Mo5Ru3Ni2 in Cm, at 10 GPa by GGA-PBEsol => mean atomic volume 13.3 Å³/atom
trigonal SrGaSiH in P3m1, #156, -1.2% biaxial strain in the (10-10) plane by MS2 => mean atomic volume 18.5 Å³/atom [experimental value: unstrained SrGaSiH (P3m1): volume 19.00 Å³/atom (diffraction)]
Rh5Ni in Cmmm by r2SCAN+rVV10 => mean atomic volume 13.1 Å³/atom
orthorhombic Cu₂CoSe₃ in Pmmn, #59 by r²SCAN => mean atomic volume 17.5 Å³/atom
tetragonal Sr₃Mo₂Se₇ in I4/mmm, #139 by GGA-PBEsol => mean atomic volume 25.5 Å³/atom
CaV2O6 in C2/m, -0.5% uniaxial strain along [010] by r²SCAN => mean atomic volume 14.2 Å³/atom
Ba2Mg4Ni2ZnCd in P4mm by GGA-PBEsol => mean atomic volume 23.6 Å³/atom
Ba3Pb4 in Immm by MACE-MPA-0 (machine-learned potential) => mean atomic volume 42.0 Å³/atom
trigonal In₅BP₃Sb₃ in P3m1, #156 by GGA-PBEsol => mean atomic volume 27.1 Å³/atom
monoclinic Ge₄SeTe₃ in Pm, #6 by HSE => mean atomic volume 26.6 Å³/atom
monoclinic Be₂ZnSe₃ in Cc, #9 by HSE => mean atomic volume 18.9 Å³/atom
Sn2PtS3Se3 in P3m1, +1.6% biaxial strain in the (0001) plane by rev-vdW-DF2 => mean atomic volume 22.9 Å³/atom